DFT results

hexagonal GaZr$_{2}$N (P6$_{3}$/mmc) by r2SCAN -> average volume per atom 16 Å³/atom
triclinic Sn$_{4}$FeCu$_{7}$Se$_{4}$S$_{8}$ (P1) by r2SCAN -> average volume per atom 21 Å³/atom
hexagonal SnMgNa$_{2}$ (P6$_{3}$/mmc) by optB86b-vdW -> average volume per atom 27 Å³/atom [measured: volume = 27.85 Å³/atom (293 K, diffraction)]
tetragonal SnCdAg$_{2}$Te$_{4}$ (I-4) by r2SCAN+rVV10 -> average volume per atom 33 Å³/atom
hexagonal SnZrSc (P6$_{3}$/mmc) by r2SCAN -> average volume per atom 22 Å³/atom
hexagonal Cu$_{6}$La$_{2}$Sr (P6/mmm) by LDA -> average volume per atom 19 Å³/atom
triclinic In$_{2}$O$_{5}$P (P-1) by HSEsol -> average volume per atom 12 Å³/atom [measured: volume = 12.28 Å³/atom (diffraction)]
tetragonal RuNb$_{2}$B$_{2}$ (P4/mnc) by r2SCAN -> average volume per atom 12 Å³/atom
tetragonal AuMn$_{2}$Ti$_{3}$ (P4/mmm) by r2SCAN -> average volume per atom 15 Å³/atom
CeCu4Al (Cmmm) by PBEsol -> average volume per atom 15 Å³/atom
NaBiCl4 (P2/c) by r2SCAN -> average volume per atom 29 Å³/atom
InGa7Ti8F48 (P-1) by r2SCAN+U -> average volume per atom 13 Å³/atom
InGe6Se8 (R-3) by r2SCAN+rVV10 -> average volume per atom 25 Å³/atom
monoclinic GeSiTe$_{3}$ (P2$_{1}$/c) by r2SCAN+rVV10 -> average volume per atom 33 Å³/atom
monoclinic NaRbTe$_{5}$ (Cm) by r2SCAN+rVV10 -> average volume per atom 36 Å³/atom
Zr2O (P312) by r2SCAN -> average volume per atom 16 Å³/atom